DFT results

Calculations on HfPd<sub>2</sub> (Fmmm) with DFT-LDA yield a volume per atom of 16.0 Å³ per atom.

Calculations on CdZn4S3Te2 (R3m) (-1.5% biaxial strain in the (11-20) plane) with DFT (PBEsol) (remark: without LO-TO splitting) yield a highest phonon wavenumber at q = 0 (without LO–TO splitting) of 337 cm^-1.

With HSE06 hybrid DFT, we obtain for Cu2HgSnSe2Te2 (Fmm2) (+0.5% uniaxial strain along [010]) a total energy per atom referenced to zero strain of 0.125 meV/atom and a tension-positive uniaxial stress of 0.289 GPa.

With HSE06 hybrid DFT, we obtain for ZrRuPdSi<sub>2</sub> (I-4m2) a calculated energy gap of 0.00 eV.

With MS-PBEl, we obtain for Ga<sub>2</sub>AlNP<sub>2</sub> (I-4m2) (+1.5% uniaxial strain along [001]) a calculated energy gap of 0.83 eV.

Calculations on SrAg<sub>4</sub> (I4/mmm) with TM yield a calculated energy gap of 0.00 eV.

With MACE-MPA-0 (machine-learned potential), we obtain for Pd<sub>3</sub>Au (I4/mmm) an E − E(Pm-3m) of 6.11 meV/atom.

With PET-OMAD-S (machine-learned potential), we obtain for W<sub>2</sub>GaC (R3m) (+1.2% biaxial strain in the (0001) plane) (remark: without LO-TO splitting) a highest phonon wavenumber at q = 0 (without LO–TO splitting) of 688 cm^-1.

Calculations on Cu<sub>2</sub>AgZn (P4mm) with HISS yield a DOS near E<sub>F</sub> (about ±0.2 eV) of 0.225 states/eV per atom and an average band velocity magnitude at E<sub>F</sub> of 13.49 10⁵ m/s.

Calculations on ordered AgIn<sub>0.5</sub>Ga<sub>0.5</sub>O<sub>2</sub> (P-3m1) with r2SCAN meta-GGA yield a formation energy per atom of -1.31 eV per atom.

With DFT (PBEsol), we obtain for CsAuCl<sub>6</sub> (R-3) a volume per atom of 28.3 Å³ per atom.

With r²SCAN+D3(BJ)-ATM, we obtain for GaPTe<sub>2</sub>Se<sub>2</sub> (P1) an effective mass of electrons of 0.64 mₑ.

With modified Tersoff (force field), we obtain for Si (Ia-3) (+1% biaxial strain in the (111) plane) a volume per atom of 18.2 Å³ per atom. Experimentally, unstrained Si (Ia-3) has a volume of 18.26 Å³/atom (diffraction).

With r²SCAN+D4, we obtain for Zn6Se5O (Pm) (remark: doubtful: it includes the strain energy of another functional's geometry) a formation energy per atom of -0.88 eV per atom.

Calculations on Ca2SnS3 (P-3m1) with WC yield an orientationally averaged effective hole mass (harmonic average) of 0.426 mₑ.

Calculations on Ta<sub>2</sub>W<sub>2</sub>Ag (I4/mmm) (on the lattice of Ta2W2Ru) with r2SCAN meta-GGA yield a minimum optical phonon frequency ω<sub>min</sub> at the Γ point (imaginary modes negative) of 107.5 cm^-1.